Calculated properties

Experiment gives CdTe (F-43m) a C44 of 20.44 GPa (zincblende, 300 K). We ran revPBE on zincblende CdTe [F4̄3m] and found that its elastic tensor component C33 is 42.3 GPa, its elastic tensor component C44 is 17.9 GPa and its elastic tensor component C66 is 17.9 GPa. Experimentally, Nb2O7Sr2 (Cmc21) has a volume of 13.58 Å³/atom (diffraction). When Nb₂O₇Sr₂ [Cmc2₁] is calculated with revPBE+D3, the V/N is 13.9 Å3/atom. When pyrochlore Nd₂O₇Zr₂ is calculated with r²SCAN+D4 (remark: the highest of several), the Γ-point LO phonon wavenumber is 671 cm^-1. We ran r²SCAN0 on Eu [Im3̄m] and found that its V/N is 49.1 Å3/atom. When chalcopyrite ZnSnP2 [I-42d] is calculated with DFT-LDA (remark: of the electrons alone, at long wavelengths), the refractive index (RI) is 3.56 and the linear birefringence is 0.0114. When In₂MgS₄ [Imma] (single point on the r2SCAN geometry) is calculated with B3LYP, the calculated bandgap is 2.24 eV. Experimentally, MnS (rock salt, Fm-3m) has a highest zone-centre phonon of 185 cm⁻¹ (infrared reflectance). When β-MnS is calculated with BEEF-vdW (remark: without LO-TO splitting), the highest-frequency Γ mode without LO–TO splitting is 266 cm^-1. When Cs2HgSe8Sn3 (P212121) is measured, a = 7.92, b = 12.666, c = 18.538 Å (293 K, diffraction, on the paper's own axes). We ran r²SCAN+rVV10 on Cs₂HgSe₈Sn₃ [P2₁2₁2₁] and found that its unit-cell edge length a is 7.962 Å, its lattice parameter b is 12.639 Å and its c lattice constant is 18.569 Å. When CW (P-6m2) is measured, the formation enthalpy is -40.1 kJ/mol, or -0.208 eV per atom (at 298 K, by combustion calorimetry). When hexagonal CW [P6̄m2] is calculated with B3LYP, the ΔE_f is -0.08 eV per atom. We ran AM05 on Cr₂O₁₂S₃ [R3̄] and found that its calculated E_g^dir is 1.62 eV. When GeLi4S4 (Pnma) is measured, a = 14.034, b = 7.755, c = 6.15 Å (diffraction, on the paper's own axes). We ran DFT (PBE) on thio-LISICON GeLi₄S₄ and found that its unit-cell edge length a is 14.127 Å, its lattice parameter b is 7.786 Å and its c lattice constant is 6.209 Å. When Ba₃MgO₉Ta₂ [P3̄m1] (single point on the r2SCAN geometry) is calculated with G0W0 and the Bethe-Salpeter equation, for the lowest exciton, which may be dark or indirect (remark: estimated for the indirect exciton, with the direct one at 4.90 eV), the calculated optical (excitonic) gap is 4.66 eV. In the lab, CsI (Pm-3m) shows a band gap of 6.2 eV. When B2 CsI is calculated with HSE06+D3, the calculated bandgap is 5.06 eV. We ran BEEF-vdW on Cr3Si [Pm-3n] and found that its bulk modulus is 246 GPa. When Cl2Ni (R-3m) is measured, the band gap is 4.7 eV (single crystal, 100 K, photoconductivity). When CdCl2-type Cl₂Ni [R3̄m] is calculated with hybrid DFT (HSE06), the calculated bandgap is 4.26 eV. We ran LAK on Co₃Lu [R3̄m] and found that its V/N is 15.2 Å3/atom. In the lab, Ba3Ho2P4S16 (Pbcn) shows a volume of 24.58 Å³/atom (293 K, diffraction). We ran rev-vdW-DF2 on Ba₃Ho₂P₄S₁₆ [Pbcn] and found that its V/N is 24.4 Å3/atom. When BrNaO3 (P213) is measured, the shear modulus is 16.68 GPa (cubic, single crystal, 298 K, Hill average of single-crystal constants, adiabatic, ultrasonic pulse), the Poisson's ratio is 0.263 (cubic, single crystal, 300 K, Hill average of single-crystal constants, adiabatic, ultrasonic pulse), the C11 is 55.7 GPa (single crystal, 298 K, ultrasonic) and the C12 is 16.76 GPa (single crystal). We ran HSEsol on BrNaO₃ [P2₁3] and found that its G_iso is 19.1 GPa, its Young's modulus (isotropic average) is 47.7 GPa, its isotropic Poisson's ratio is 0.246, its elastic tensor component C11 is 59.7 GPa, its elastic tensor component C12 is 17.1 GPa and its elastic tensor component C13 is 17.1 GPa. Measurements on N2O6Sr (Pa-3) find a static permittivity of 5.18 (N2O6Sr structure, single crystal, 298 K). When N₂O₆Sr [Pa3̄] is calculated with DFT (r2SCAN), the ε(0) is 5.7. When KS8Sb5 (Pc) is measured, the optical gap is 1.82 eV (crystalline). When KS₈Sb₅ [Pc] is calculated with SCAN, the calculated bandgap is 1.73 eV. We ran RPA on L12 ScAl3 [Pm-3m] (on the r2SCAN structure) and found that its atomisation energy per atom is 3.87 eV per atom. Experimentally, C (Fd-3m) has a bulk modulus of 440 GPa (diamond). When diamond (C) is calculated with DFT (PBEsol), the bulk modulus is 451 GPa. We ran PBE0 on CoCO3 [R-3c] and found that its calculated bandgap is 5.23 eV. When Ca3O9Si2Zr (P21/c) is measured, the volume is 13.05 Å³/atom (diffraction). We ran PBE0 on Ca₃O₉Si₂Zr [P2₁/c] and found that its V/N is 13.1 Å3/atom. We ran DFT-LDA on NaOsO3 [Pnma] and found that its V/N is 10.4 Å3/atom. Experimentally, PdGa (P213) has a = 4.88 Å (FeSi type (B20)). We ran r²SCAN+D4 on PdGa [P213] and found that its unit-cell edge length a is 4.887 Å. Experiment gives Dy2S3 (Pnma) a volume of 21.38 Å³/atom (diffraction). When α-Dy₂S₃ is calculated with BLYP, the V/N is 23.1 Å3/atom. Experimentally, Cs3Cu2I5 (Pnma) has a volume of 42.61 Å³/atom (diffraction). When Cs₃Cu₂I₅ [Pnma] is calculated with rVV10, the V/N is 41.8 Å3/atom. We ran HSE06+D3 on B₃Ca₄LaO₁₀ [Cm] and found that its calculated bandgap is 6.18 eV. In experiments on Sb2O5 (C2/c), the volume is 11.37 Å³/atom (diffraction). We ran BEEF-vdW on Sb2O5 [C2/c] and found that its V/N is 12.2 Å3/atom. We ran vdW-DF-cx on MnPSe₃ [R3̄] (remark: in its own antiferromagnetic order) and found that its magnetic moment per atom is 0.00 μB/atom. In experiments on Mo2N (fcc, Fm-3m), the Young's modulus is 401 GPa (film, nanoindentation). We ran vdW-DF2 on tetragonal Mo₂N and found that its G_iso is 59.2 GPa, its Young's modulus (isotropic average) is 165 GPa, its isotropic Poisson's ratio is 0.392, its elastic tensor component C11 is 432 GPa, its elastic tensor component C12 is 124 GPa and its elastic tensor component C13 is 214 GPa.